Relaxed structures from a DFT study of C on O's site in GeO2 (P42/mnm)

They can include metastable forms and reference structures, such as a clean host or a free molecule. Learned potentials proposed many of the starting structures, and made any amorphous part.

A periodic cell (CGe32O63, charge +1, atomic moments summing to 0.8 μB), relaxed in r2SCAN with forces of up to 0.33 eV/Å left:
96
Lattice="0 8.8233 -5.7402 8.8233 0 -5.7402 -8.8233 0 -5.7402" pbc="T T T"
O 0.84 7.934 -15.763
O 3.056 7.482 -14.355
O -1.351 7.474 -14.346
Ge 4.406 8.816 -14.343
O 0.859 3.546 -12.9
O -0.86 5.269 -12.919
Ge -2.201 6.625 -12.91
Ge 2.207 6.619 -12.914
O -3.556 7.965 -12.919
O 0.859 7.965 -12.911
O 5.266 7.959 -12.915
O -1.332 3.052 -11.478
O 3.097 3.101 -11.48
Ge -4.408 4.418 -11.478
Ge -0.014 4.438 -11.483
Ge 4.432 4.434 -11.478
O -3.058 5.768 -11.476
O 1.35 5.756 -11.479
O 5.758 5.76 -11.478
O 7.437 7.44 -11.479
O -5.774 7.494 -11.478
O -1.345 7.481 -11.478
O 3.062 7.478 -11.48
Ge 8.719 8.721 -11.458
Ge -4.388 8.811 -11.484
Ge 4.408 8.821 -11.481
O 0.859 3.534 -10.07
O -0.893 0.841 -10.022
Ge -2.22 2.207 -10.041
Ge 2.278 2.281 -9.995
O -3.546 3.562 -10.049
O 5.278 3.563 -10.037
O -5.264 5.28 -10.049
O -0.854 5.269 -10.04
O 3.561 5.282 -10.037
Ge -6.618 6.605 -10.042
Ge -2.197 6.629 -10.045
Ge 2.208 6.62 -10.045
Ge 6.6 6.603 -10.026
O -3.557 7.971 -10.04
O 0.858 7.964 -10.046
O 5.267 7.96 -10.044
Ge 0 0.003 -8.596
O 5.746 1.349 -8.615
O -3.084 1.355 -8.601
O 1.356 1.358 -8.613
O -5.738 3.088 -8.647
O -1.344 3.059 -8.614
O 3.085 3.089 -8.576
Ge -4.396 4.43 -8.615
Ge -0.009 4.408 -8.602
Ge 4.428 4.432 -8.604
O -7.471 5.742 -8.601
O 1.35 5.747 -8.615
O -3.061 5.765 -8.623
O 5.76 5.762 -8.595
O -1.347 7.481 -8.604
O 3.056 7.483 -8.604
Ge 4.409 8.818 -8.618
O -5.278 0.861 -7.16
O -0.86 0.861 -7.171
O 3.553 0.862 -7.178
Ge -2.207 2.209 -7.174
Ge 2.202 2.205 -7.163
Ge 6.602 2.215 -7.174
Ge -6.547 2.278 -7.228
O -3.545 3.565 -7.179
O 0.859 3.554 -7.177
O 5.276 3.562 -7.169
O -5.261 5.281 -7.18
O -0.866 5.27 -7.176
O 3.56 5.28 -7.169
Ge -2.223 6.603 -7.188
Ge 2.211 6.605 -7.175
O 0.85 7.954 -7.18
C -7.549 1.276 -5.797
Ge 0 0.002 -5.739
O 1.344 1.346 -5.744
O 5.759 1.343 -5.741
O -3.069 1.352 -5.738
O -1.348 3.065 -5.74
O 3.067 3.07 -5.743
Ge -0.005 4.411 -5.741
O 1.341 5.761 -5.741
O -5.29 0.864 -4.33
O -0.861 0.862 -4.306
O 3.555 0.862 -4.307
Ge -2.205 2.21 -4.305
Ge 2.204 2.206 -4.324
O 0.859 3.556 -4.307
O -0.865 5.269 -4.304
Ge 0.009 0.011 -2.881
O 1.358 1.359 -2.886
O -1.344 3.059 -2.864
Ge -0.008 4.411 -2.877
O -0.871 0.855 -1.44

A periodic cell (CGe32O63, charge +3, atomic moments summing to 0.7 μB), relaxed in r2SCAN with forces of up to 0.33 eV/Å left:
96
Lattice="0 8.8233 -5.7402 8.8233 0 -5.7402 -8.8233 0 -5.7402" pbc="T T T"
O 1.145 7.959 -15.663
O -1.293 7.523 -14.379
O 1.331 5.708 -14.278
O 0.8 3.557 -12.906
O -0.882 5.298 -12.935
Ge -2.184 6.642 -12.926
Ge 2.211 6.628 -12.881
O -3.579 7.943 -12.938
O 0.87 8.004 -12.932
O 5.313 7.957 -12.859
O -1.376 3.083 -11.496
O 3.098 3.088 -11.452
Ge -0.052 4.463 -11.508
Ge 4.456 4.472 -11.471
O -3.074 5.786 -11.486
O 1.337 5.767 -11.483
O -1.385 7.521 -11.486
O 3.066 7.493 -11.474
O -6.034 7.699 -11.419
C -6.879 8.705 -10.846
O -0.724 0.877 -10.11
Ge -2.205 2.215 -10.066
O 0.784 3.563 -10.088
O -5.213 5.256 -10.059
O -0.875 5.291 -10.05
Ge -2.21 6.615 -10.061
Ge 2.196 6.635 -10.061
O -3.685 8.022 -10.092
O 0.833 7.958 -10.079
Ge 2.198 2.468 -9.985
O -3.546 3.549 -10.042
O 5.28 3.596 -10.033
O 3.558 5.301 -10.041
Ge 6.643 6.649 -10.049
O 5.276 7.971 -10.048
Ge -6.602 6.359 -9.944
O 1.345 5.703 -8.663
Ge -0.013 0.089 -8.57
O -3.032 1.331 -8.625
O 5.681 1.344 -8.649
O 1.318 1.441 -8.615
O -5.765 3.089 -8.61
O -1.34 3.061 -8.63
O 3.115 3.093 -8.576
O 7.439 3.063 -8.613
Ge -4.379 4.398 -8.589
Ge -0.042 4.419 -8.61
Ge 8.778 4.386 -8.613
Ge 4.441 4.497 -8.608
O -3.078 5.791 -8.62
O 5.783 5.808 -8.615
O -5.7 7.398 -8.594
O -1.417 7.539 -8.646
O 3.025 7.484 -8.604
Ge -4.365 8.715 -8.519
O 0.767 7.882 -7.287
O 3.54 0.834 -7.202
O -5.272 0.857 -7.192
O -0.884 0.892 -7.16
Ge -2.208 2.241 -7.195
Ge 2.202 2.217 -7.156
Ge 6.579 2.225 -7.185
Ge -6.637 2.26 -7.193
O -3.536 3.567 -7.168
O 0.859 3.578 -7.181
O 5.266 3.584 -7.194
O -5.257 5.272 -7.165
O -0.847 5.293 -7.181
Ge -2.172 6.621 -7.186
Ge 2.112 6.565 -7.242
O 3.559 5.35 -7.141
Ge 0.001 0.019 -5.751
Ge -4.308 0.068 -5.836
O 5.771 1.339 -5.754
Ge 4.444 4.394 -5.752
Ge 4.407 0.01 -5.723
O -3.113 1.415 -5.729
O 1.347 1.36 -5.745
O -1.363 3.081 -5.748
O 3.075 3.075 -5.747
Ge -0.019 4.394 -5.741
O -3.021 5.788 -5.741
O 1.351 5.761 -5.726
O -1.286 7.491 -5.734
O -5.848 0.709 -4.553
O -0.885 0.887 -4.338
O 3.558 0.879 -4.314
Ge -2.215 2.241 -4.307
Ge 2.206 2.216 -4.311
O 0.86 3.569 -4.304
O -0.843 5.288 -4.306
Ge -0.011 0.024 -2.943
Ge 4.394 0 -2.903
O 1.348 1.341 -2.908
O -0.824 0.926 -1.484
Ge -0.022 0.019 -0.132

A periodic cell (CGe32O63, charge +5, atomic moments summing to 0.7 μB), relaxed in r2SCAN with forces of up to 0.20 eV/Å left:
96
Lattice="0 8.8233 -5.7402 8.8233 0 -5.7402 -8.8233 0 -5.7402" pbc="T T T"
O -1.344 7.423 -14.363
O 2.959 7.544 -14.39
O 1.291 5.792 -14.345
Ge -2.185 6.43 -12.982
O -3.555 7.857 -12.95
O 0.812 3.503 -12.904
O -0.824 5.244 -12.905
Ge 2.158 6.622 -12.887
O 5.232 7.928 -12.922
O 0.795 7.96 -12.891
O -1.392 3.05 -11.475
O 2.958 3.099 -11.472
Ge -0.014 4.367 -11.471
Ge 4.356 4.447 -11.47
O -3.033 5.706 -11.475
O 1.314 5.737 -11.472
O 5.722 5.743 -11.479
O 7.434 7.423 -11.461
O -1.489 7.547 -11.472
O 3.015 7.488 -11.474
Ge -2.995 8.606 -11.463
Ge 4.383 8.796 -11.475
Ge 8.653 8.758 -11.516
O -5.979 7.758 -11.414
O -0.859 0.851 -10.05
O -5.224 5.287 -10.051
Ge -2.278 2.202 -10.047
Ge 2.177 2.308 -9.976
O -3.584 3.542 -10.03
O 0.796 3.49 -10.042
O 5.205 3.565 -10.045
O -0.827 5.241 -10.041
O 3.509 5.286 -10.028
Ge -2.192 6.422 -9.96
Ge -6.557 6.483 -9.985
Ge 2.171 6.616 -10.049
Ge 6.57 6.576 -10.049
O -3.581 7.84 -9.995
O 5.248 7.936 -10.034
O 0.805 7.955 -10.043
Ge -0.089 0.029 -8.559
O 1.338 1.316 -8.607
O -5.739 3.039 -8.608
O -1.363 3.056 -8.628
O 3.063 3.058 -8.584
O 7.455 3.062 -8.575
Ge -4.424 4.386 -8.584
Ge -0.002 4.395 -8.581
Ge 4.358 4.431 -8.601
O -3.072 5.675 -8.563
O 1.329 5.736 -8.624
O 5.737 5.7 -8.633
O -1.386 7.436 -8.607
O 3.018 7.505 -8.575
Ge -4.423 8.793 -8.601
Ge -0.057 8.814 -8.621
Ge 4.401 8.77 -8.612
O -3.13 1.339 -8.542
O 3.533 0.844 -7.193
Ge 2.21 2.198 -7.156
Ge 6.552 2.196 -7.164
Ge -6.641 2.295 -7.222
Ge -2.208 2.33 -7.191
O 0.869 3.559 -7.157
O 5.231 3.551 -7.188
O -5.318 5.282 -7.194
O -0.852 5.265 -7.161
Ge -2.24 6.582 -7.162
Ge 2.123 6.606 -7.212
O 0.781 7.937 -7.185
O -0.963 0.836 -7.119
O -3.609 3.55 -7.14
O 3.534 5.333 -7.127
O -5.441 0.783 -6.896
Ge 0.084 0.063 -5.719
C -5.951 0.291 -5.689
O -7.284 1.03 -5.661
O 5.727 1.313 -5.735
O 1.346 1.369 -5.727
O -3.126 1.493 -5.731
O -1.341 3.088 -5.73
O 3.061 3.055 -5.727
Ge -0.004 4.416 -5.725
Ge 4.402 4.372 -5.747
O 1.335 5.853 -5.691
O -5.39 0.817 -4.521
O -0.963 0.83 -4.336
O 3.535 0.841 -4.27
Ge 2.211 2.195 -4.296
Ge -2.217 2.338 -4.269
O 0.881 3.57 -4.295
O -0.878 5.248 -4.299
O -3.132 1.345 -2.922
O 1.326 1.342 -2.859
Ge -0.016 4.387 -2.884
O -0.887 0.87 -1.437

A periodic cell (CGe32O63, charge +6), relaxed in r2SCAN with forces of up to 0.25 eV/Å left:
96
Lattice="0 8.8233 -5.7402 8.8233 0 -5.7402 -8.8233 0 -5.7402" pbc="T T T"
O 1.088 8.036 -15.872
O -1.275 7.479 -14.419
O 1.345 5.733 -14.329
O 0.891 7.984 -12.979
O 0.868 3.457 -12.904
O -0.813 5.246 -12.945
Ge -2.136 6.614 -12.926
Ge 2.209 6.621 -12.919
O -3.566 7.939 -12.918
O 5.407 7.998 -12.883
O -6.103 7.827 -11.557
O -1.344 3.078 -11.503
Ge -4.329 4.383 -11.487
Ge 0.038 4.423 -11.499
Ge 4.397 4.424 -11.496
O -3.001 5.739 -11.502
O 1.357 5.765 -11.494
O -1.313 7.496 -11.51
O 3.065 7.45 -11.487
Ge 4.324 8.755 -11.498
C -7.083 8.631 -11.071
O 0.879 3.518 -10.068
O 5.262 3.56 -10.075
O -5.192 5.278 -10.094
O -0.819 5.26 -10.056
Ge -2.149 6.609 -10.087
Ge 2.183 6.636 -10.063
O -3.557 7.955 -10.098
O 0.854 7.986 -10.065
O 5.392 7.994 -10.106
O -0.843 0.933 -10.041
Ge 2.304 2.324 -9.956
Ge -2.181 2.37 -9.987
O -3.548 3.552 -10.045
O 3.541 5.278 -10.037
Ge -6.562 6.408 -9.962
Ge 6.646 6.485 -10.031
O -5.741 3.077 -8.668
O -3.052 5.762 -8.664
Ge -4.342 0.025 -8.626
Ge -0.019 0.076 -8.594
O -3.014 1.377 -8.629
O 1.387 1.355 -8.646
O -1.308 3.11 -8.589
O 3.122 3.107 -8.557
Ge -4.39 4.41 -8.601
Ge 0.025 4.402 -8.621
Ge 4.466 4.426 -8.649
O 1.305 5.808 -8.615
O 5.792 5.756 -8.603
O -5.708 7.434 -8.636
O -1.276 7.482 -8.588
O 3.006 7.512 -8.57
Ge -4.352 8.819 -8.628
Ge -6.531 2.231 -7.259
Ge 6.633 2.37 -7.273
Ge 2.326 6.392 -7.264
O 3.605 0.838 -7.198
O -5.186 0.917 -7.197
O -0.84 0.897 -7.191
Ge 2.246 2.201 -7.163
Ge -2.175 2.253 -7.189
O -3.557 3.56 -7.181
O 0.93 3.578 -7.19
O 5.284 3.559 -7.201
O -5.276 5.261 -7.191
O -0.815 5.254 -7.185
O 3.678 5.291 -7.158
Ge -2.204 6.479 -7.227
Ge 0.034 0.006 -5.799
Ge -4.239 0.139 -5.772
Ge 7.349 0.172 -5.763
O -7.376 0.958 -5.755
O 1.395 1.33 -5.76
O 5.897 1.28 -5.772
O -3.001 1.413 -5.764
O -1.33 3.1 -5.766
O 3.131 3.054 -5.755
Ge 0.024 4.364 -5.76
O 1.403 5.827 -5.778
O -1.206 7.302 -5.773
O -5.796 3.017 -5.749
O -3.061 5.739 -5.75
O -0.864 0.919 -4.409
O 3.605 0.841 -4.321
O -5.25 0.87 -4.324
Ge 2.245 2.188 -4.342
Ge -2.189 2.266 -4.346
O 0.925 3.553 -4.327
O -0.784 5.254 -4.325
Ge -0.098 0.11 -3.03
O -3.01 1.366 -2.898
O -1.303 3.09 -2.933
Ge 0.047 4.375 -2.881
O 1.385 1.261 -2.85
O -0.786 0.887 -1.486

A periodic cell (CGe32O63, charge +4), relaxed in r2SCAN with forces of up to 0.30 eV/Å left:
96
Lattice="0 8.8233 -5.7402 8.8233 0 -5.7402 -8.8233 0 -5.7402" pbc="T T T"
O 1.223 8.444 -15.959
O -1.328 7.432 -14.418
Ge -0.158 8.806 -14.268
O -0.866 5.263 -12.983
O -3.529 7.979 -12.972
O 0.874 3.496 -12.913
Ge -2.214 6.604 -12.932
Ge 2.179 6.59 -12.938
O 0.787 7.903 -12.929
O 5.314 7.935 -12.888
Ge 8.623 8.742 -11.554
O -1.357 3.071 -11.514
Ge -0.091 4.47 -11.532
O 1.322 5.729 -11.505
O -3.069 5.77 -11.514
O -5.679 7.405 -11.512
O 3.055 7.442 -11.509
O -1.362 7.479 -11.511
Ge -4.372 8.754 -11.533
Ge -0.002 8.808 -11.479
Ge 4.409 8.797 -11.479
Ge 2.198 2.681 -10.176
O -0.792 0.863 -10.071
Ge -2.234 2.229 -10.072
O 5.239 3.549 -10.082
O -3.519 3.568 -10.09
O 0.727 3.589 -10.084
O -5.224 5.219 -10.089
O 3.477 5.185 -10.091
O -0.894 5.293 -10.061
Ge -6.483 6.498 -10.075
Ge -2.197 6.638 -10.071
Ge 2.182 6.614 -10.07
Ge 6.578 6.553 -10.056
O 5.279 7.943 -10.063
O -3.547 7.979 -10.056
O 0.864 7.968 -10.059
C 1.968 0.779 -9.859
O -5.688 3.082 -8.756
O 3.053 3.033 -8.653
Ge -4.352 4.426 -8.652
O -7.516 5.791 -8.684
O 1.454 1.052 -8.571
O -3.078 1.338 -8.633
O -1.35 3.044 -8.631
Ge -0.066 4.449 -8.603
Ge 4.423 4.431 -8.641
O -3.063 5.785 -8.641
O 1.305 5.773 -8.62
O 5.734 5.763 -8.623
O -5.749 7.421 -8.618
O 3.064 7.447 -8.635
O -1.328 7.489 -8.601
Ge -4.348 8.738 -8.557
Ge 4.394 8.803 -8.648
Ge -6.504 2.303 -7.404
O -5.365 0.82 -7.158
O 3.587 0.835 -7.187
O -0.894 0.875 -7.156
Ge -2.244 2.212 -7.19
Ge 2.261 2.196 -7.178
Ge 6.585 2.22 -7.201
O 0.864 3.518 -7.232
O 5.255 3.539 -7.226
O -3.547 3.564 -7.211
O -5.289 5.235 -7.222
O 3.522 5.23 -7.21
O -0.879 5.253 -7.169
Ge -2.201 6.587 -7.211
Ge 2.209 6.607 -7.198
O 0.907 8.075 -7.145
O -5.717 3.021 -5.89
O 1.351 1.324 -5.806
O 5.791 1.314 -5.757
O -1.368 3.037 -5.763
O 3.093 3.053 -5.786
Ge -0.008 4.373 -5.762
Ge 4.444 4.401 -5.792
Ge -4.361 4.464 -5.792
O -3.073 5.768 -5.77
O -3.154 1.354 -5.741
O 1.297 5.836 -5.733
O -1.322 7.388 -5.724
Ge 2.213 2.187 -4.4
O 3.544 0.837 -4.332
O -0.862 0.852 -4.323
Ge -2.218 2.193 -4.327
O 0.881 3.546 -4.349
O -0.894 5.221 -4.337
O -5.46 0.652 -4.207
Ge 0.017 0.014 -2.901
O -3.09 1.329 -2.898
O 1.361 1.371 -2.93
O -1.355 3.042 -2.896
Ge -0.013 4.377 -2.923
O -0.804 0.926 -1.441

A periodic cell (CGe32O63, charge +2), relaxed in r2SCAN with forces of up to 0.37 eV/Å left:
96
Lattice="0 8.8233 -5.7402 8.8233 0 -5.7402 -8.8233 0 -5.7402" pbc="T T T"
O 0.85 7.987 -15.77
O 1.302 5.782 -14.328
O -1.361 7.459 -14.349
O 3.072 7.451 -14.315
Ge 0.004 8.802 -14.303
Ge 4.446 8.789 -14.267
O 0.756 3.641 -12.916
O -0.9 5.281 -12.894
Ge -2.207 6.605 -12.888
Ge 2.194 6.614 -12.882
O 5.29 7.936 -12.856
O -3.538 7.966 -12.888
O 0.856 7.952 -12.883
O -1.369 3.074 -11.451
O 3.009 3.07 -11.506
Ge 4.371 4.398 -11.459
O 5.717 5.739 -11.458
O -1.33 7.458 -11.45
Ge -4.387 4.397 -11.443
Ge -0.04 4.442 -11.44
O -3.066 5.767 -11.434
O 1.321 5.764 -11.44
O -5.641 7.346 -11.39
O 3.057 7.457 -11.439
Ge -4.288 8.714 -11.356
Ge 8.61 8.711 -11.375
Ge 4.396 8.806 -11.439
Ge 2.28 2.062 -10.097
O 0.849 3.48 -10.076
O -0.848 0.888 -10.014
Ge -2.242 2.216 -10.014
O -3.553 3.547 -10.012
O 5.252 3.535 -10.041
O -5.307 5.211 -10.015
O -0.841 5.257 -9.99
O 3.529 5.263 -10.006
Ge -6.619 6.592 -10.002
Ge -2.139 6.606 -9.999
Ge 2.184 6.617 -10.005
Ge 6.552 6.558 -9.999
O 5.269 7.944 -10.017
O 0.864 7.999 -9.994
O -3.448 7.937 -9.936
O -3.133 1.343 -8.558
O 1.36 1.303 -8.625
O 5.792 1.328 -8.555
O -5.727 3.025 -8.636
O -1.358 3.03 -8.588
O 3.068 3.013 -8.639
O 7.478 3.055 -8.6
Ge -4.404 4.413 -8.586
Ge 0.025 4.354 -8.594
Ge 4.397 4.353 -8.605
Ge 8.751 4.464 -8.634
O 5.722 5.737 -8.567
O -3.056 5.755 -8.599
Ge 4.422 8.778 -8.593
O 1.317 5.822 -8.534
O -1.243 7.469 -8.505
O 3.051 7.483 -8.541
Ge -6.781 2.461 -7.303
O -0.881 0.836 -7.164
Ge 2.22 2.182 -7.206
O 0.89 3.55 -7.17
O 5.27 3.54 -7.153
O -5.308 5.244 -7.164
O -0.886 5.214 -7.171
O 3.562 5.192 -7.154
Ge -2.23 6.55 -7.16
O 3.561 0.833 -7.136
Ge -2.216 2.199 -7.144
Ge 6.599 2.228 -7.142
O -3.564 3.554 -7.15
Ge 2.336 6.524 -7.112
O -5.436 0.649 -6.873
O 1.225 8.496 -6.868
C -6.779 0.813 -6.406
O 1.329 1.352 -5.772
O 3.092 3.037 -5.76
O 1.281 5.851 -5.754
Ge -0.002 0.001 -5.728
O -3.088 1.338 -5.723
O 5.771 1.318 -5.701
O -1.346 3.04 -5.719
Ge -0.016 4.4 -5.748
O -1.368 7.382 -5.728
Ge 2.197 2.219 -4.374
O -0.934 0.833 -4.326
O 3.529 0.828 -4.257
Ge -2.231 2.205 -4.284
O 0.884 3.636 -4.319
O -0.908 5.265 -4.319
O -5.162 0.801 -4.228
O 1.224 1.475 -3.021
Ge -0.031 0.121 -2.901
O -0.802 0.885 -1.353

A periodic cell (CGe32O63, charge +3, atomic moments summing to 0.7 μB), relaxed in r2SCAN with forces of up to 0.23 eV/Å left:
96
Lattice="0 8.8233 -5.7402 8.8233 0 -5.7402 -8.8233 0 -5.7402" pbc="T T T"
O 1.237 8.46 -15.94
O -1.322 7.442 -14.426
Ge -0.147 8.808 -14.28
O -0.892 5.288 -12.986
O -3.508 7.96 -12.974
O 0.839 3.59 -12.947
Ge -2.218 6.603 -12.933
Ge 2.184 6.592 -12.938
O 0.785 7.9 -12.931
O 5.319 7.939 -12.887
Ge -0.088 4.475 -11.551
O -1.366 3.075 -11.52
O 1.326 5.738 -11.506
O -3.084 5.758 -11.507
O -5.677 7.4 -11.509
O -1.367 7.472 -11.507
O 3.056 7.458 -11.511
Ge -4.358 8.75 -11.545
Ge 0 8.809 -11.487
Ge 4.412 8.806 -11.477
Ge 2.201 2.661 -10.223
O -0.782 0.878 -10.076
Ge -2.226 2.229 -10.073
O -3.547 3.542 -10.074
O 0.736 3.592 -10.1
O 5.263 3.566 -10.072
O -5.253 5.189 -10.072
O 3.502 5.219 -10.083
O -0.895 5.286 -10.07
Ge -6.481 6.503 -10.074
Ge -2.209 6.618 -10.07
Ge 2.19 6.616 -10.076
Ge 6.59 6.573 -10.066
O 0.851 7.947 -10.074
O 5.283 7.948 -10.065
O -3.545 7.975 -10.061
C 1.988 0.785 -9.823
O 3.039 3.042 -8.666
O -7.527 5.827 -8.692
O -3.054 1.331 -8.637
O -5.752 3.026 -8.648
O -1.339 3.047 -8.636
Ge -4.404 4.372 -8.628
Ge -0.054 4.444 -8.617
Ge 4.42 4.432 -8.642
O -3.079 5.766 -8.642
O 1.314 5.765 -8.628
O 5.737 5.768 -8.632
O -5.737 7.423 -8.616
O 3.066 7.448 -8.638
O -1.337 7.476 -8.614
Ge -4.34 8.737 -8.558
Ge 4.404 8.808 -8.644
O 1.466 1.048 -8.538
Ge -6.655 2.17 -7.274
O -5.298 0.787 -7.174
O 3.599 0.844 -7.185
O -0.887 0.876 -7.163
Ge -2.239 2.216 -7.195
Ge 2.263 2.201 -7.174
Ge 6.584 2.221 -7.209
O 0.868 3.522 -7.232
O 5.248 3.538 -7.223
O -3.521 3.577 -7.207
O 3.522 5.23 -7.205
O -5.278 5.258 -7.218
O -0.868 5.254 -7.178
Ge -2.2 6.582 -7.217
Ge 2.208 6.608 -7.203
O 0.897 8.048 -7.172
O -5.656 3.069 -5.871
O 1.357 1.329 -5.795
O 5.792 1.319 -5.759
O -1.357 3.038 -5.767
O 3.088 3.052 -5.771
Ge -0.001 4.377 -5.765
Ge 4.436 4.392 -5.781
Ge -4.362 4.462 -5.785
O -3.063 5.775 -5.772
Ge -0.159 8.785 -5.835
O -3.142 1.356 -5.743
O 1.302 5.836 -5.737
O -1.305 7.417 -5.733
Ge 2.214 2.194 -4.356
O -0.885 0.839 -4.341
O 3.555 0.843 -4.327
Ge -2.216 2.199 -4.33
O 0.88 3.56 -4.348
O -0.894 5.232 -4.346
O -5.445 0.647 -4.193
O 1.319 1.335 -2.972
Ge 0.003 0 -2.925
O -3.095 1.333 -2.904
O -1.358 3.047 -2.901
Ge -0.017 4.4 -2.926
O -0.841 0.906 -1.475

A periodic cell (CGe32O63, charge +5, atomic moments summing to 0.7 μB), relaxed in r2SCAN with forces of up to 0.29 eV/Å left:
96
Lattice="0 8.8233 -5.7402 8.8233 0 -5.7402 -8.8233 0 -5.7402" pbc="T T T"
O 1.067 8.039 -15.876
O -1.275 7.482 -14.416
O 1.342 5.738 -14.336
O 0.887 7.985 -12.965
O 0.866 3.462 -12.908
O -0.816 5.255 -12.946
Ge -2.141 6.622 -12.927
Ge 2.212 6.621 -12.929
O -3.56 7.948 -12.918
O 5.392 7.998 -12.89
O -1.361 3.093 -11.496
Ge -4.365 4.415 -11.508
Ge 0.033 4.42 -11.505
O -3.014 5.747 -11.509
O 1.372 5.742 -11.514
O 3.089 7.438 -11.509
O -1.321 7.496 -11.505
O -6.088 7.837 -11.509
Ge 4.332 8.761 -11.503
C -7.089 8.635 -11.063
O 0.865 3.493 -10.082
O 5.277 3.549 -10.067
O -3.562 3.563 -10.064
O -5.198 5.29 -10.096
O -0.825 5.253 -10.065
O 3.558 5.267 -10.06
Ge -2.161 6.607 -10.086
Ge 2.207 6.615 -10.091
O 0.893 7.946 -10.102
O -3.578 7.951 -10.099
O 5.4 7.997 -10.111
O -0.851 0.941 -10.02
Ge 2.303 2.322 -9.961
Ge -2.202 2.378 -9.986
Ge -6.569 6.415 -9.976
Ge 6.643 6.493 -10.037
O -5.723 3.097 -8.671
O -3.065 5.742 -8.664
O 1.34 5.74 -8.675
Ge -4.347 0.016 -8.633
Ge -0.02 0.075 -8.575
O -3.021 1.38 -8.622
O 1.386 1.351 -8.645
O -1.317 3.112 -8.587
O 3.109 3.114 -8.56
Ge -4.387 4.411 -8.605
Ge 0.026 4.396 -8.632
Ge 4.452 4.439 -8.647
O 5.786 5.766 -8.605
O -5.72 7.442 -8.642
O -1.332 7.451 -8.608
O 3.061 7.498 -8.627
Ge 0.047 8.792 -8.644
Ge -6.52 2.245 -7.27
Ge 6.627 2.369 -7.269
Ge 2.232 6.477 -7.299
O 3.598 0.845 -7.197
O -5.185 0.913 -7.194
O -0.839 0.895 -7.171
Ge -2.169 2.246 -7.179
Ge 2.238 2.205 -7.163
O -3.547 3.547 -7.178
O 0.915 3.566 -7.193
O 5.269 3.573 -7.201
O -5.266 5.255 -7.191
O -0.81 5.254 -7.191
O 3.619 5.331 -7.17
Ge -2.205 6.484 -7.239
Ge 0.03 0.009 -5.755
Ge -4.244 0.139 -5.769
Ge 7.37 0.192 -5.762
O 1.392 1.337 -5.755
O 5.888 1.28 -5.757
O -5.793 3.018 -5.755
O 3.118 3.067 -5.758
Ge -4.403 4.409 -5.754
Ge 0.027 4.372 -5.761
O -3.052 5.736 -5.759
O 1.39 5.818 -5.772
O -1.217 7.314 -5.775
O -7.374 0.964 -5.747
O -2.975 1.389 -5.747
O -1.308 3.077 -5.749
O -5.241 0.891 -4.318
O -0.807 0.86 -4.302
O 3.615 0.852 -4.331
Ge -2.143 2.217 -4.322
Ge 2.244 2.197 -4.34
O 0.925 3.566 -4.325
O -0.792 5.26 -4.327
Ge -4.355 0.002 -2.887
O 1.424 1.31 -2.866
O -3.031 1.375 -2.892
O -1.318 3.112 -2.926
Ge 0.041 4.379 -2.883
O -0.832 0.937 -1.481

A periodic cell (CGe32O63, charge +6), relaxed in r2SCAN with forces of up to 0.28 eV/Å left:
96
Lattice="0 8.8233 -5.7402 8.8233 0 -5.7402 -8.8233 0 -5.7402" pbc="T T T"
O 1.285 5.812 -14.356
O -1.304 7.445 -14.368
O 2.939 7.549 -14.404
Ge -2.176 6.436 -12.978
O -3.543 7.865 -12.951
O 0.812 3.502 -12.909
O -0.821 5.244 -12.904
Ge 2.155 6.625 -12.89
O 5.238 7.926 -12.924
O 0.779 7.979 -12.891
O -1.373 3.018 -11.472
O 2.944 3.086 -11.471
Ge -0.008 4.366 -11.472
Ge 4.349 4.459 -11.468
O -3.028 5.701 -11.477
O 1.312 5.742 -11.476
O 5.734 5.754 -11.481
O -1.488 7.548 -11.468
O 3.01 7.492 -11.479
Ge -2.993 8.615 -11.455
Ge 4.385 8.79 -11.476
O -5.998 7.741 -11.401
O -0.758 0.755 -10.059
Ge -2.284 2.207 -10.047
Ge 2.168 2.297 -9.973
O -3.572 3.534 -10.032
O 0.797 3.483 -10.04
O 5.192 3.579 -10.046
O -0.828 5.228 -10.04
O -5.19 5.263 -10.05
O 3.506 5.292 -10.029
Ge -6.503 6.427 -9.982
Ge -2.19 6.415 -9.961
Ge 2.174 6.614 -10.05
Ge 6.582 6.581 -10.049
O -3.588 7.836 -9.996
O 0.812 7.947 -10.044
O 5.26 7.933 -10.037
Ge -0.055 8.814 -8.653
O 1.317 1.289 -8.595
O -5.727 3.035 -8.61
O -1.342 3.015 -8.63
O 3.054 3.048 -8.584
O 7.439 3.083 -8.583
Ge -4.41 4.376 -8.578
Ge 0.004 4.393 -8.58
Ge 4.352 4.44 -8.604
O -3.065 5.667 -8.563
O 1.327 5.741 -8.62
O 5.747 5.715 -8.631
O -1.383 7.437 -8.614
O 3.015 7.507 -8.572
Ge -4.422 8.792 -8.603
Ge 4.405 8.76 -8.617
Ge -0.157 0.104 -8.452
O -3.102 1.325 -8.548
O 3.538 0.842 -7.192
Ge 6.53 2.219 -7.178
Ge -6.636 2.297 -7.231
Ge -2.227 2.35 -7.178
O 0.872 3.556 -7.153
O 5.227 3.554 -7.194
O -5.32 5.283 -7.199
O -0.85 5.261 -7.162
Ge -2.232 6.579 -7.169
Ge 2.123 6.606 -7.209
O 0.767 7.952 -7.192
O -0.999 0.863 -7.054
Ge 2.216 2.197 -7.148
O -3.616 3.553 -7.133
O 3.532 5.33 -7.124
O -5.47 0.771 -6.883
Ge 4.415 4.364 -5.753
Ge 0.089 0.065 -5.694
C -5.969 0.273 -5.679
O 5.763 1.29 -5.733
O 1.35 1.369 -5.722
O -3.146 1.501 -5.724
O -1.353 3.103 -5.724
O 3.07 3.053 -5.725
Ge -0.005 4.414 -5.722
O 1.328 5.877 -5.675
O -1.345 7.43 -5.721
O -7.326 0.976 -5.628
O -5.411 0.809 -4.517
O -0.967 0.833 -4.339
O 3.548 0.841 -4.271
Ge 2.218 2.196 -4.295
Ge -2.232 2.349 -4.271
O 0.887 3.577 -4.294
O -0.874 5.26 -4.299
O 1.33 1.34 -2.864
O -3.147 1.355 -2.93
Ge -0.02 4.388 -2.886
O -0.913 0.91 -1.513
Ge -0.232 0.006 -0.154
